At the r2SCAN level, GeMg₂O₆Si (Cc) shows a d_min(Si–first shell) of 1.607 angstrom and a first-shell Si bond distance (max.) of 1.667 angstrom.
According to r2SCAN+rVV10, plumbous oxide (Pmn2₁) (under biaxial strain of +1.5% in the (010) plane) has a V/N of 19 Å³ per atom. Measurements on unstrained PbO (P4/nmm) find a volume of 19.83 Å³/atom (295 K, diffraction).